Computed values

Compound	Symmetry	System	Method	Mean atomic volume [Å3/atom]	experiment
rutile-type ytterbium dibromide	-	-	DFT-r2SCAN	33.6	YbBr2 (Pnnm): volume = 33.46 Å³/atom (diffraction)
tetragonal BaPSbZn	No. 129	-	DFT-r2SCAN	26.4	-
orthorhombic BeHfIr	No. 62	-	DFT-r2SCAN	14.5	-
rhombohedral AgI2Na	No. 166	-	DFT-r2SCAN	41.9	-
cubic Cl2RbTl	No. 227	-	DFT-r2SCAN	34.7	-
K2HgTe4	I-42d	-	DFT-r2SCAN	39.6	-
tetragonal AgCoF6Li	No. 102	-	r2SCANh	11.8	-
orthorhombic AlFe2O8Sr3	No. 47	-	DFT-r2SCAN	12.1	-
orthorhombic Au2CuRbTe2	No. 67	-	r2SCAN+rVV10	28.2	-
cubic trilithium bismuthide (Li3Bi)	No. 223	-	DFT-PBE	19.4	-
hexagonal Mn6ScSi6	No. 191	-	DFT-r2SCAN	13.0	-
tetragonal Cu2Mn3Te4	No. 121	-	r2SCAN+rVV10	25.5	-
trigonal Cl2Fe4K4O7	No. 147	-	DFT-PBE	20.7	-
cubic I6ScW	No. 225	-	r2SCAN+rVV10	44.7	-
trigonal Li3P2Sn	No. 164	-	DFT-r2SCAN	16.1	-
orthorhombic CrF7Ti	No. 74	-	r2SCAN+U	14.1	-
tetragonal F11Mn3Rb4	No. 123	-	r2SCAN+U	16.6	-
L21 Ru2SiTi	-	-	DFT-r2SCAN	13.2	-
VO(OH)	Pmn21	-	r2SCAN+U+rVV10	8.2	-
trigonal Ca5NiSr3	No. 156	-	DFT-PBE	42.2	-
orthorhombic Al6Fe6Nb	No. 71	-	DFT-r2SCAN	13.4	-
CsMo3Te6	P-1	-	DFT-r2SCAN	33.4	-
LiGaTe2	Pna21	-	r2SCAN+rVV10	29.6	-
rhombohedral C2CaK2O6	No. 166	-	r2SCANh	13.6	volume = 13.76 Å³/atom (diffraction)
rhombohedral S3Sb2Ti5	No. 166	spin-unpolarized	DFT-PBE	17.3	-
tetragonal KMgSb	No. 129	-	DFT-PBE	32.6	volume = 31.65 Å³/atom (diffraction)
VMnNi2As2	P-4m2	-	DFT-r2SCAN	14.7	-
NaIrPdZn3	P-6m2	-	DFT-r2SCAN	16.9	-
C4O4N2SBr2	C2/c	-	r2SCAN+D4	16.6	volume = 17.30 Å³/atom (296 K, diffraction)
cubic Ca3Ga4Pt4	No. 217	-	DFT-r2SCAN	20.7	-
K3Ta2W2O12	P4/mmm	-	DFT-r2SCAN	12.8	-
hexagonal S10Ti9	No. 187	-	DFT-PBE	15.9	-